Computed values

Q: What does DFT (PBE) give for La2CoSnO6 [Fm-3m] (at 10 GPa)?
A: The unit cell dimension a is 7.836 Å, the D_calc is 7.612 g/cm³, the mean nearest-neighbour distance is 2.085 Å, the d_min(Co–first shell) is 1.899 Å, the maximum first-shell Co–neighbour separation r_max is 1.899 Å and the relative volume change is -7.915 %.

Task: estimate the DFT (PBE) result for Cs3CoBr5 [I4/mcm].
Answer: unit cell dimension a 9.891 Å, unit-cell edge length c 15.30 Å, D_calc 3.804 g/cm³, mean nearest-neighbour distance 2.981 Å, d_min(Co–first shell) 2.400 Å and maximum first-shell Co–neighbour separation r_max 2.400 Å
As measured, it has a = 9.46, c = 15.04 Å (diffraction).

Q: What does DFT (PBE) give for orthorhombic CaMgAsI [Pmm2, orthorhombic]?
A: The unit cell dimension a is 4.541 Å, the unit-cell parameter b is 4.788 Å, the unit-cell edge length c is 6.864 Å, the D_calc is 2.962 g/cm³ and the mean nearest-neighbour distance is 2.757 Å.

Task: estimate the DFT (PBE) result for orthorhombic Rb2Pd3Te4 [Fddd, orthorhombic] (+3% uniaxial strain along [100]).
Answer: unit cell dimension a 7.116 Å, unit-cell parameter b 11.80 Å, unit-cell edge length c 28.67 Å, D_calc 5.519 g/cm³, mean nearest-neighbour distance 2.929 Å and d_min(Te–first shell) 2.649 Å

Q: What does DFT (PBE) give for monoclinic ordered Ge0.25Si0.75 [C2/m, monoclinic] (+1.5% uniaxial strain along [100])?
A: The unit cell dimension a is 13.19 Å, the unit-cell parameter b is 3.914 Å, the unit-cell edge length c is 6.767 Å, the D_calc is 3.032 g/cm³, the mean nearest-neighbour distance is 2.393 Å and the d_min(Ge–first shell) is 2.418 Å.

Q: What does DFT (PBE) give for tetragonal Ti5Te4 [I4/m, tetragonal]?
A: The unit cell dimension a is 10.21 Å, the unit-cell edge length c is 3.722 Å, the D_calc is 6.418 g/cm³, the mean nearest-neighbour distance is 2.798 Å, the d_min(Ti–first shell) is 2.783 Å and the maximum first-shell Ti–neighbour separation r_max is 2.948 Å.
In experiments on it, a = 10.16, c = 3.772 Å (Ti5Te4 type, tI18).

Q: What does DFT (PBEsol) give for alpha-Fe?
A: The unit cell dimension a is 2.793 Å, the D_calc is 8.514 g/cm³ and the mean nearest-neighbour distance is 2.419 Å.
As measured, it has a = 2.866 Å (bcc, ferrite phase in carbon steel) and a density of 7.9 g/cm³ (bcc, 298 K).

Task: estimate the DFT (PBE) result for Al2PAs [P-4m2].
Answer: unit cell dimension a 3.972 Å, unit-cell edge length c 5.616 Å, D_calc 2.996 g/cm³, mean nearest-neighbour distance 2.418 Å, d_min(P–first shell) 2.403 Å and maximum first-shell P–neighbour separation r_max 2.403 Å

Task: estimate the PBE+U result for tetragonal GdRh4In2Ge4 [I-42m, tetragonal].
Answer: unit cell dimension a 6.940 Å and unit-cell edge length c 8.726 Å

Task: estimate the DFT (PBE) result for trigonal ordered Sn0.375Ge0.625 [P3m1, trigonal] (at 1 GPa).
Answer: unit cell dimension a 4.258 Å, unit-cell edge length c 14.20 Å, D_calc 5.358 g/cm³, mean nearest-neighbour distance 2.581 Å, d_min(Ge–first shell) 2.487 Å and maximum first-shell Ge–neighbour separation r_max 2.679 Å

Q: What does DFT (r2SCAN) give for monoclinic TiNb2TaC4 [P2/m, monoclinic]?
A: The unit cell dimension a is 5.438 Å, the unit-cell parameter b is 3.141 Å, the unit-cell edge length c is 5.450 Å, the D_calc is 8.755 g/cm³, the mean nearest-neighbour distance is 2.212 Å and the lattice angle β of the conventional cell is 109.5 °.

Q: What does DFT (PBE) give for rhombohedral VSi6C7 [R3m, rhombohedral]?
A: The unit cell dimension a is 3.105 Å and the unit-cell edge length c is 53.85 Å.

Task: estimate the PBE+U result for Ca4EuNi5 [P21/m].
Answer: unit cell dimension a 5.593 Å, unit-cell parameter b 4.084 Å, unit-cell edge length c 19.60 Å and lattice angle β of the conventional cell 95.10 °

Q: What does DFT (PBEsol) give for CdZnSSe [P3m1]?
A: The unit cell dimension a is 4.015 Å, the unit-cell edge length c is 6.730 Å, the D_calc is 5.105 g/cm³ and the mean nearest-neighbour distance is 2.441 Å.

Task: estimate the DFT (PBEsol) result for orthorhombic ordered In0.75Ga0.25P0.25As0.75 [Pmm2, orthorhombic].
Answer: unit cell dimension a 4.175 Å, unit-cell parameter b 8.405 Å, unit-cell edge length c 5.931 Å, D_calc 5.346 g/cm³ and mean nearest-neighbour distance 2.515 Å

Task: estimate the DFT (r2SCAN) result for orthorhombic ordered Zr0.25Ti0.75Si [Cmc2_1, orthorhombic].
Answer: unit cell dimension a 7.355 Å, unit-cell parameter b 10.17 Å, unit-cell edge length c 6.657 Å, D_calc 4.632 g/cm³ and mean nearest-neighbour distance 2.495 Å

Q: What does PBE+D3(BJ) give for Al2SeS [P-6m2] (+0.8% biaxial strain in the (0001) plane)?
A: The unit cell dimension a is 3.665 Å, the unit-cell edge length c is 15.96 Å, the D_calc is 2.950 g/cm³, the mean nearest-neighbour distance is 2.390 Å, the d_min(Al–first shell) is 2.345 Å and the maximum first-shell Al–neighbour separation r_max is 2.569 Å.

Task: estimate the PBE+U result for Rb3Mn2ZnF9 [P63/mmc].
Answer: unit cell dimension a 6.111 Å and unit-cell edge length c 15.00 Å

Q: What does DFT (PBEsol) give for tetragonal Ba8As4OH2 [I4/mmm, tetragonal] (remark: doubtful)?
A: The unit cell dimension a is 5.011 Å and the average distance from the As site to the atoms in its nearest-neighbour shell is 3.582 Å.

Q: What does PBE+D3(BJ) give for Nb4SSe7 [P3m1]?
A: The unit cell dimension a is 3.407 Å, the unit-cell edge length c is 24.42 Å, the D_calc is 6.469 g/cm³ and the mean nearest-neighbour distance is 2.571 Å.

Task: estimate the DFT (PBE) result for marcasite-type FeSe2 (-1.2% uniaxial strain along [010]) (remark: doubtful).
Answer: unit cell dimension a 4.812 Å, unit-cell parameter b 5.706 Å, unit-cell edge length c 3.604 Å, D_calc 7.176 g/cm³, mean nearest-neighbour distance 2.348 Å and d_min(Fe–first shell) 2.348 Å
Experimentally, FeSe2 (Pnnm) has a = 4.801, b = 5.787, c = 3.586 Å (single crystal, on the paper's own axes). Experimentally, unstrained FeSe2 (ferroselite, Pnnm) has a density of 7.134 g/cm³ (298 K, X-ray cell volume).

Q: What does DFT (PBE) give for orthorhombic TaMoIrCo5 [Amm2, orthorhombic] (+1% biaxial strain in the (001) plane)?
A: The unit cell dimension a is 4.225 Å, the unit-cell parameter b is 5.309 Å, the unit-cell edge length c is 8.947 Å, the D_calc is 12.64 g/cm³, the mean nearest-neighbour distance is 2.526 Å and the d_min(Ir–first shell) is 2.491 Å.

Task: estimate the DFT (r2SCAN) result for monoclinic ZrGeSi2O8 [C2/m, monoclinic] (+0.8% biaxial strain in the (001) plane).
Answer: unit cell dimension a 8.842 Å, unit-cell parameter b 5.853 Å, unit-cell edge length c 4.391 Å, D_calc 5.090 g/cm³, mean nearest-neighbour distance 1.828 Å and d_min(Ge–first shell) 1.879 Å

Q: What does DFT (PBEsol) give for hexagonal CrFeGe [P-62m, hexagonal]?
A: The unit cell dimension a is 6.213 Å, the unit-cell edge length c is 3.322 Å, the D_calc is 8.096 g/cm³ and the mean nearest-neighbour distance is 2.381 Å.

Q: What does DFT (PBEsol) give for orthorhombic Ba4Ti3O10 [Cmce, orthorhombic] (-1.2% uniaxial strain along [010])?
A: The unit cell dimension a is 5.638 Å, the unit-cell parameter b is 5.568 Å, the unit-cell edge length c is 29.19 Å, the D_calc is 6.183 g/cm³, the mean nearest-neighbour distance is 2.144 Å and the d_min(Ba–first shell) is 2.723 Å.

Task: estimate the DFT (PBEsol) result for orthorhombic ordered W0.5Mo0.5O3 [Pmm2, orthorhombic].
Answer: unit cell dimension a 3.770 Å, unit-cell parameter b 7.498 Å, unit-cell edge length c 3.945 Å, D_calc 5.597 g/cm³, mean nearest-neighbour distance 1.820 Å and d_min(O–first shell) 1.720 Å

Task: estimate the PBE+U result for orthorhombic Mg3NiSi2O8 [Pmc2_1, orthorhombic].
Answer: unit cell dimension a 6.027 Å, unit-cell parameter b 4.795 Å and unit-cell edge length c 10.25 Å

Task: estimate the DFT (PBEsol) result for In6P5As [Pm] (+1% biaxial strain in the (001) plane).
Answer: unit cell dimension a 7.312 Å, unit-cell parameter b 4.225 Å, unit-cell edge length c 10.18 Å, D_calc 4.853 g/cm³, mean nearest-neighbour distance 2.556 Å and d_min(In–first shell) 2.545 Å

Task: estimate the DFT (PBEsol) result for orthorhombic ordered Hf0.5Ti0.5Ge [Pmma, orthorhombic].
Answer: unit cell dimension a 7.549 Å, unit-cell parameter b 3.790 Å, unit-cell edge length c 4.727 Å, D_calc 9.127 g/cm³, mean nearest-neighbour distance 2.676 Å and d_min(Ti–first shell) 2.676 Å

Task: estimate the PBE+D3(BJ) result for PbSiP2 [P3m1].
Answer: unit cell dimension a 3.720 Å, unit-cell edge length c 8.462 Å, D_calc 4.866 g/cm³, mean nearest-neighbour distance 2.347 Å, d_min(Pb–first shell) 2.632 Å and maximum first-shell Pb–neighbour separation r_max 2.632 Å

Q: What does DFT (PBE) give for hexagonal TmNiP [P6_3/mmc, hexagonal]?
A: The unit cell dimension a is 3.872 Å and the unit-cell edge length c is 15.11 Å.

Task: estimate the DFT (r2SCAN) result for W3MoO12 [Cm] (+1.2% uniaxial strain along [100]).
Answer: unit cell dimension a 10.86 Å, unit-cell parameter b 10.72 Å, unit-cell edge length c 3.874 Å, D_calc 6.183 g/cm³, mean nearest-neighbour distance 1.788 Å and d_min(Mo–first shell) 1.734 Å